Simulation summary

r2SCAN, against HSE06's band edges predicts that Tl on Pb's site in Pb3Ta2Nb2O13 [Cm] has an acceptor ionization energy ΔEA from the valence band edge of 1.26 eV and an ionization energy of the deepest defect level, measured from the nearer band edge of 1.26 eV. DFT (r2SCAN) gives intermetallic Co2PtCu [R-3m] (remark: the magnetic order is undecided) a maximum atomic magnetic moment μ_max of 2.07 Bohr magnetons, a volume magnetization μ0M of 0.98 T and a spin polarization ratio at the Fermi energy (absolute value) of 46 %. hybrid DFT (HSE06) predicts that BaAuSb (barium gold antimonide) [P63/mmc] has a calculated band-gap energy of 0.00 eV. r2SCAN+rVV10 predicts that ZrAsSe [P4/nmm] has a mean atomic volume of 19.7 Å3/atom. r2SCAN+rVV10 gives a (2-1-12)-oriented surface of Mg2BeCl6 (magnesium beryllium chloride) [P-31m] an E_vac − E_VBM of 7.75 eV. r2SCAN+rVV10 predicts that SrPoB2O6 [R-3] has a ΔHf of -2.40 eV per atom. DFT (r2SCAN) gives CaLa2PtGe2 (calcium lanthanum platinum germanide) [Pnma] (without spin polarization) a ρ_calc of 6.87 g/cm^3 and an atomization energy per atom of 4.90 eV per atom. DFT (r2SCAN) predicts that rock-salt SrSe [Fm-3m] has a mean atomic volume of 30.9 Å3/atom. When it is measured, the volume is 30.23 Å³/atom (diffraction). DFT (r2SCAN) gives NdPt3Si (neodymium platinum silicide) [P4mm] a ΔHf of -1.16 eV per atom. r2SCAN+rVV10 gives Tl2AgTaTe4 (thallium silver tantalum telluride) [I-42m] a ρ_calc of 7.93 g/cm^3, an E_compound − E_competing phases of 27 meV per atom and an atomization energy per atom of 3.58 eV per atom. DFT (r2SCAN) gives a (0001)-oriented surface of intermetallic Ba2Rh3Cu [R-3m] a surface energy of 0.75 J m-2. DFT (r2SCAN) gives Rb2PtF6 (rubidium platinum fluoride) [P-3m1] an optical dielectric constant calculated with r2SCAN of 2.37.